First-principles data

Crystal	Space group	Case	lab value	Method	Remark	Highest phonon wavenumber at q = 0 (without LO–TO splitting) [cm-1]
trigonal PbAg₂AsI	P3m1	+1.5% biaxial strain in the (0001) plane, other dimensions held	-	DFT (PBEsol)	without LO-TO splitting	190
orthorhombic SiO₂	Pna2₁	+1.6% uniaxial strain along [001]	unstrained SiO2 (rutile (stishovite), P42/mnm): highest zone-centre phonon = 967 cm⁻¹ (Raman scattering)	MACE-MPA-0 (machine-learned potential)	without LO-TO splitting	1162
monoclinic ordered Ge₀.₃₇₅Si₀.₆₂₅	Cm	+1.5% uniaxial strain along [100], other dimensions held	-	PET-OMat-S (machine-learned potential)	without LO-TO splitting	474
orthorhombic WTa	Cmmm	-1.2% biaxial strain in the (001) plane	-	DFT (PBEsol)	without LO-TO splitting	202
monoclinic WHfO₅	Pm	-	-	PET-MAD-S 1.6 (machine-learned potential)	without LO-TO splitting	916
rock-salt YAs	-	-	-	DFT (PBEsol)	without LO-TO splitting	190
orthorhombic In₂YLuO₆	Imm2	-	-	MACE-MPA-0 (machine-learned potential)	without LO-TO splitting	606
PtS	-	sheet	-	DFT (PBEsol)	without LO-TO splitting	329